Simulation summary

- SnPSe3 (P21/c), Bi incorporated on the Se sublattice (site 2 of 3), 1 in 24: HSE06 theoretical widest gap near the Fermi level 1.294 eV, theoretical gap between filled and empty levels 0.000 eV [measured: undoped SnPSe3 (P21/c): band gap 1.73 eV (single crystal)]
- LaSF (Pnma): DSH theoretical widest gap near the Fermi level 4.786 eV, theoretical gap between filled and empty levels 4.786 eV [measured: LaSF (tetragonal, PbFCl type, P4/nmm): optical gap 3.0 eV (diffuse reflectance)]
- Ag2SrS2 (P-3m1): HSE06 theoretical widest gap near the Fermi level 1.833 eV, theoretical gap between filled and empty levels 1.833 eV
- CsAcS2 (R3m), neutral S vacancy (site 2 of 2), 28-atom cell: PBEsol (remark: doubtful: the moment doesn't fit the electron count, so bands are partly filled on this k-mesh) theoretical widest gap near the Fermi level 2.044 eV, theoretical gap between filled and empty levels 0.000 eV
- VLaO4 (I41/a): r2SCAN+D3(BJ) theoretical widest gap near the Fermi level 3.520 eV, theoretical gap between filled and empty levels 3.520 eV [measured: VLaO4 (monoclinic monazite, P21/c): band gap 3.4 eV (powder, 300 K, diffuse reflectance)]
- KScS2 (R-3m): LDA theoretical widest gap near the Fermi level 1.470 eV, theoretical gap between filled and empty levels 1.470 eV
- Ga4PAs2Sb (Pm), Se incorporated on the As sublattice (site 1 of 2), 1 in 8: HSE06 theoretical widest gap near the Fermi level 0.457 eV, theoretical gap between filled and empty levels 0.000 eV
- Cs3K2AuAs2 (R-3m), neutral Ar interstitial, 32-atom cell: HSEsol+SOC theoretical widest gap near the Fermi level 1.290 eV, theoretical gap between filled and empty levels 1.290 eV
- KV3O8 (P21/m): HSE06 theoretical widest gap near the Fermi level 3.494 eV, theoretical gap between filled and empty levels 3.494 eV [measured: band gap 1.91 eV (powder, diffuse reflectance)]
- kesterite-type SnZnCu2S4, Ru incorporated on the Sn sublattice, 1 in 4: HSE06 theoretical widest gap near the Fermi level 1.267 eV, theoretical gap between filled and empty levels 1.267 eV
- Pb3SSeTe (P3m1): HSE06 theoretical widest gap near the Fermi level 0.944 eV, theoretical gap between filled and empty levels 0.944 eV
- Zn5MgS4Se2 (P3m1), I incorporated on the Se sublattice (next to 3 Mg and 1 Zn), 1 in 6: HSE06 theoretical widest gap near the Fermi level 2.321 eV, theoretical gap between filled and empty levels 0.000 eV